crystal & symmetry & case & observed & method & V/N [A^3/atom] \\
\hline
LaAu4Al3 & P4/mmm & - & - & PET-OMAD-S (machine-learned potential) & 20 \\
Ga$_{3}$In$_{5}$Te$_{8}$ & P3m1 & - & - & r²SCAN+D3(BJ) & 34 \\
Ti2ZrRuN4 & P-6m2 & - & - & PET-MAD-S 1.6 (machine-learned potential) & 10 \\
Si3NbHf2N6 & P3m1 & - & - & MACE-MPA-0 (machine-learned potential) & 10 \\
CH$_{7}$N$_{7}$O$_{4}$ & Pc & pressure: 1.5 GPa & CH7N7O4 (Pc) at ambient pressure: volume 9.59 Å³/atom (293 K, diffraction) & rVV10 & 8 \\
CoNi$_{5}$Pt$_{2}$ & Cmmm & - & - & EAM (force field) & 12 \\
AuGaSe$_{4}$Zn$_{2}$ & Amm2 & - & - & r²SCAN & 24 \\
AgLa$_{5}$S$_{8}$ & I$\bar{4}$ & biaxial ε$_{∥}$ = -0.8%, (100) plane & - & MACE-MPA-0 (machine-learned potential) & 24 \\
Co$_{7}$Fe & Fm$\bar{3}$m & biaxial ε$_{∥}$ = +1%, (001) plane & - & CHGNet 0.3.0 (machine-learned potential) & 11 \\
Al$_{2}$RuTi & F$\bar{4}$3m & biaxial ε$_{∥}$ = +1.5%, (111) plane & - & GGA-PBEsol & 14 \\
bcc V & - & - & volume 13.73 Å³/atom (diffraction) & AM05 & 13 \\
GaNi$_{5}$P & P4/mmm & biaxial ε$_{∥}$ = -1.6%, (100) plane & - & HSE12 & 11 \\
AlC$_{2}$SnTi$_{6}$ & Fm$\bar{3}$m & - & - & GGA-PBEsol & 14 \\
CaNb2In4 & I4/mmm & - & - & OFR2 & 22 \\
S$_{3}$Ti$_{2}$ & R$\bar{3}$ & +3% uniaxial deformation along [11$\bar{2}$0] & - & HSE & 18 \\
RuSb4 & C2221 & - & - & DFT-LDA & 24 \\